{"formula": "Al6GaBAs8", "sg": "P3m1", "xc": "PBE+D3", "remark": "doubtful: it includes the strain energy of another functional's geometry", "formation energy per atom [eV/atom]": -0.33}
{"formula": "wurtzite carborundum", "experiment": "band gap 3.3 eV (2H, indirect)", "xc": "HSE06@PBE", "calculated electronic band gap [eV]": 3.22}
{"formula": "Sb2SeS2", "sg": "Pnma", "xc": "LDA", "remark": "doubtful: it includes the strain energy of another functional's geometry", "formation energy per atom [eV/atom]": -0.30}
{"formula": "WTiS4", "sg": "Imma", "xc": "PBEsol", "formation energy per atom [eV/atom]": -0.96}
{"formula": "VGe2Sb(11-20)", "sg": "R3m", "case": "5.4 Å thin film", "xc": "PBEsol", "remark": "doubtful", "shortest interatomic distance d_min [Å]": 2.249}
{"formula": "AgCu", "case": "thin (001)-oriented layer, approximately 9 Å thick, with Ni on the outermost Ag sites", "xc": "PBEsol", "calculated electronic band gap [eV]": 0.00}
{"formula": "AuPt", "case": "thin (110)-oriented layer, approximately 8 Å thick, with Li on the outermost Au sites", "xc": "PBE", "near-Fermi-level density of states (DOS, window half-width ≈ 0.2 eV) [states/eV per atom]": 0.506}
{"formula": "TaNb2V3N6", "sg": "Amm2", "xc": "PBEsol", "formation energy per atom [eV/atom]": -1.29}
{"formula": "PbSbS2Br(100)", "sg": "C2/m", "case": "6.8 Å thin film", "xc": "PBEsol", "E_vac − E_CBM [eV]": 4.76}
{"formula": "Ga2AlP3(11-20)", "sg": "P3m1", "case": "5.8 Å thin film", "xc": "PBEsol", "average nearest-neighbor distance ⟨dNN⟩ [Å]": 2.336, "slab thickness between the outermost nuclei [Å]": 4.266, "shortest interatomic distance d_min [Å]": 2.316}
{"formula": "AlGa3SbAs3", "sg": "R3m", "xc": "r2SCAN", "V/N [Å3/atom]": 24.3}
{"formula": "vanadium(IV) selenide", "sg": "P-3m1", "case": "2D form, 2 monolayers", "experiment": "VSe2 (P-3m1): work function 5 eV (film, 1 layer, 300 K, synchrotron photoemission)", "xc": "PBE+D3(BJ)", "work function Φ [eV]": 4.99}
{"formula": "Al4PAs2Sb", "sg": "Pmm2", "case": "neutral antimony antisite on the phosphorus site, 32-atom supercell, referenced to the pure elements", "xc": "revPBE+D3(BJ)", "remark": "doubtful: it includes the strain energy of another functional's geometry", "E_form [eV]": 1.02}
{"formula": "Sn2Ge2TeSe7", "case": "2D form", "xc": "r2SCAN+D3(BJ)", "remark": "doubtful", "ionization energy [eV]": 5.89}
{"formula": "BaSrSnTiO6", "sg": "Pmmm", "xc": "PBEsol", "mh* (harmonic average over directions) [m_0]": 1.070, "shear modulus (VRH average) [GPa]": 101.0, "aggregate Young's modulus Y (VRH) [GPa]": 252.0, "Γ-point frequency of the computational cell's topmost phonon branch [1/cm]": 754.8}
{"formula": "tetragonal scheelite bismuth orthovanadate(001)", "sg": "I41/a", "case": "11.6 Å thin film", "xc": "PBEsol", "surface energy per unit area [J/m²]": 0.42}